Task: estimate the MACE-MPA-0 (machine-learned potential) result for W3MnCo4P4 (Pm).
Answer: lowest q = 0 optical phonon frequency ν_opt (minus sign if imaginary) 93.10 cm-1

Q: What does PBE+D3(BJ) give for InS (R3m)?
A: The lowest q = 0 optical phonon frequency ν_opt (minus sign if imaginary) is 47.03 cm-1.

Task: estimate the GGA-PBE result for CdIn2GeO6 (P-6m2).
Answer: cell parameter a 3.527 Å, c-axis length 12.74 Å, ρ 6.181 g/cc, mean distance to the closest neighbouring atom 2.016 Å and longest Ge–neighbour distance in the first coordination sphere 2.036 Å

Q: What does PET-OMat-S (machine-learned potential) give for Ga3ScAl2N6 (P31m) (remark: without LO-TO splitting)?
A: The highest phonon wavenumber at q = 0 (without LO–TO splitting) is 711 cm-1.

Task: estimate the GFN1-xTB (tight binding) result for anatase TiO2 (I41/amd) (-3% biaxial strain in the (110) plane).
Answer: lowest q = 0 optical phonon frequency ν_opt (minus sign if imaginary) 33.16 cm-1

Task: estimate the GGA-PBEsol result for MgHfSi2O7 (C2) (-2.4% biaxial strain in the (010) plane).
Answer: calculated minimum vertical band gap 4.549 eV

Q: What does TPSS give for Mo4TiN5 (R-3m) (cell parameters taken from Zr4TiN5)?
A: The density of states N(E) averaged over approximately EF ± 0.2 eV is 0.637 states/eV per atom.

Task: estimate the PBE+D3(BJ) result for W2S3Se (Pmm2) (-1% uniaxial strain along [001]).
Answer: ΔE vs. the undeformed cell 1.294 meV atom⁻¹ and uniaxial stress (tension positive) -2.317 GPa

Task: estimate the HSE06@PBE result for Mo2SSe2Te (P3m1) (biaxially strained by -0.75% in the (0001) plane).
Answer: calculated energy gap 0.83 eV

Task: estimate the MACE-MPA-0 (machine-learned potential) result for A-type Gd2O3.
Answer: energy relative to the C2/m phase 13.74 meV atom⁻¹

Task: estimate the PET-OMat-S+D3(BJ) (machine-learned potential) result for InAl2N3 (Cm) (+1.6% biaxial strain in the (100) plane).
Answer: ΔE vs. the undeformed cell 5.994 meV atom⁻¹ and half-trace of the in-plane stress tensor (compression negative) 4.880 GPa

Task: estimate the GGA-PBEsol result for Ga6P5As (P3m1) (remark: doubtful).
Answer: static εr 13.1

Task: estimate the WC result for Ni3AgZn4 (Cmmm).
Answer: density of states N(E) averaged over approximately EF ± 0.2 eV 0.384 states/eV per atom

Q: What does PET-OMAD-S (machine-learned potential) give for Ga7N6As (R3m)?
A: The isotropic shear modulus μ (Hill approximation) is 58.86 GPa, the E_VRH is 155.8 GPa, the C11 is 236.7 GPa, the C12 is 88.51 GPa, the C13 is 106.0 GPa and the C33 is 253.3 GPa.

Q: What does GGA-PBEsol give for TaVSe5 (I4mm)?
A: The cell parameter a is 6.584 Å, the c-axis length is 11.70 Å, the ρ is 4.103 g/cc, the mean distance to the closest neighbouring atom is 2.335 Å, the shortest bond length from Se to its first coordination sphere is 2.286 Å and the longest Se–neighbour distance in the first coordination sphere is 2.456 Å.

Q: What does LDA give for Ta3W2Ru5 (P4/mmm)?
A: The density of states N(E) averaged over approximately EF ± 0.2 eV is 0.987 states/eV per atom.

Task: estimate the r²SCAN result for YRh2Si2 (I4/mmm) (P = 4 GPa).
Answer: cell parameter a 4.014 Å, c-axis length 9.865 Å, ρ 7.333 g/cc, mean distance to the closest neighbouring atom 2.514 Å, shortest bond length from Si to its first coordination sphere 2.373 Å and longest Si–neighbour distance in the first coordination sphere 2.401 Å
Experimentally, YRh2Si2 (I4/mmm) at ambient pressure has a = 4.018, c = 9.897 Å (powder, X-ray diffraction).

Task: estimate the LDA result for 2H-WSSe (strained +1.8% in shear between [0001] and [11-20]).
Answer: ΔE vs. the undeformed cell 0.397 meV atom⁻¹ and shearing stress 0.386 GPa

Q: What does GGA-PBEsol give for CaPbTi2O6 (Pmm2) (uniaxially strained by -2.25% along [010], zero transverse strain)?
A: The mean distance to the closest neighbouring atom is 1.953 Å, the shortest bond length from O to its first coordination sphere is 1.759 Å and the longest O–neighbour distance in the first coordination sphere is 1.961 Å.

Q: What does SevenNet-0 (machine-learned potential) give for antiperovskite Cr3GaN (Pm-3m) (biaxially strained by -3.6% in the (001) plane)?
A: The ΔE vs. the undeformed cell is 39.45 meV atom⁻¹ and the half-trace of the in-plane stress tensor (compression negative) is -16.63 GPa.

Q: What does GGA-PBEsol give for Ga2Al4NSb5 (P3m1)?
A: The ρ is 4.607 g/cc, the mean distance to the closest neighbouring atom is 2.475 Å, the cell parameter a is 4.194 Å, the c-axis length is 20.59 Å and the average nearest-neighbor distance at the 4-coordinate Sb site is 2.633 Å.

Task: estimate the r²SCAN result for ZrMoS4 (P-6m2) (remark: doubtful).
Answer: density of states N(E) averaged over approximately EF ± 0.2 eV 0.139 states/eV per atom

Task: estimate the GGA-PBE result for TiVO4 (Cmmm) (cell parameters taken from TiNbO4).
Answer: mean distance to the closest neighbouring atom 1.966 Å and average nearest-neighbor distance at the 6-coordinate V site 1.991 Å

Task: estimate the HSE06@PBE result for WSe2 (R3m) (on the lattice of WS2).
Answer: calculated energy gap 1.05 eV
Experiment gives unstrained WSe2 (phase not stated) a band gap of 1.2 eV (layer-type structure).